Computed values

gamma-TeO₂, -1% uniaxial strain parallel to [001] | GGA-PBEsol | calculated minimum direct band gap: 2.945 eV; vs experimental value: unstrained TeO2 (alpha-TeO2 (paratellurite), P41212): smallest direct gap = 3.79 eV (powder, diffuse reflectance spectroscopy)
Y₂TaN₃O (space group Immm, #71) | N12-SX | calculated minimum direct band gap: 1.342 eV
GeC2N4 (space group Pn-3m) | HSE | calculated minimum direct band gap: 5.688 eV
YMgAsO (space group P4/nmm, #129) | DSH | calculated minimum direct band gap: 1.953 eV
NaNbS₂ (space group P6̄m2, #187), -2% biaxial strain parallel to (0001) | GGA-PBEsol | calculated minimum direct band gap: 1.536 eV
InGa₆As₆Sb (space group R3m, #160), P = 8 GPa | SOGGA11-X | calculated minimum direct band gap: 2.545 eV
Ag₂GeS₃ (space group Cmc2₁, #36), ε_biax = +2.4% in the (100) plane, all other strains zero | HSE | calculated minimum direct band gap: 1.813 eV | energy relative to the unstrained structure: 9.107 meV atom⁻¹ | average in-plane normal stress (+ tensile, − compressive): 2.656 GPa; vs experimental value: unstrained Ag2GeS3 (Cmc21): smallest direct gap = 2.13 eV (powder, UV-vis diffuse reflectance)
H₃Se₂ (space group P1, #1) | r²SCAN+D3(BJ) | calculated minimum direct band gap: 3.115 eV
C₁₂H₁₄Ru (space group P2₁2₁2₁, #19), P = 1.5 GPa | LDA | calculated minimum direct band gap: 2.944 eV
KAsH₄ (space group C2, #5), same cell size and shape as RbAsH₄ | DD-r²SCANH | calculated minimum direct band gap: 4.351 eV
monoclinic NaN₃ | AM05 | calculated minimum direct band gap: 4.248 eV
Ga₃In₃P₂Sb₄ (space group Cm, #8), -1.5% biaxial strain parallel to (001) | HSE | calculated minimum direct band gap: 0.162 eV
S (space group Pnnm), +0.8% biaxial strain in the (010) plane | HSE12 | calculated minimum direct band gap: 3.737 eV
ordered In₀.₅Al₀.₅Te (space group Cm, #8) | rMGGAC | calculated minimum direct band gap: 0.929 eV
NaC (space group I4₁/acd, #142) | TASK | calculated minimum direct band gap: 4.710 eV
CdCN₂ (space group R3̄m, #166), -2.4% biaxial strain parallel to (0001) | ωB97X | calculated minimum direct band gap: 8.539 eV
GeBi₂S₂Te₂ (space group Pmm2, #25), P = 1 GPa | HSE (remark: doubtful: the gap is so narrow that the bands may be crossed or inverted) | calculated minimum direct band gap: 0.147 eV
Cs2TaOBr5 (space group I4mm) | GLLB-SC | calculated minimum direct band gap: 3.856 eV
CS₂ (space group P4₂/mnm, #136) | r²SCAN0 | calculated minimum direct band gap: 5.003 eV
AlHf₂NbO₈ (space group I4̄m2, #119) | HSE | calculated minimum direct band gap: 4.153 eV | hole effective mass mh* harmonically averaged over directions: 2.085 m₀
TiSnPtS₆ (space group P3m1, #156), ε_biax = +1.6% in the (0001) plane, all other strains zero | HSE | calculated minimum direct band gap: 1.138 eV
C10H4N4S4 (space group P21/c), at 2 GPa | DD-RSH-CAM | calculated minimum direct band gap: 3.115 eV; vs experimental value: C10H4N4S4 (P21/c) at ambient pressure: optical gap = 2.61 eV (powder, diffuse reflectance)
FePTe (space group P21/c) | HSE | calculated minimum direct band gap: 1.919 eV
AgCdSbS₄ (space group I4̄, #82), same cell size and shape as AgCdPS₄ | RS-DDH | calculated minimum direct band gap: 2.238 eV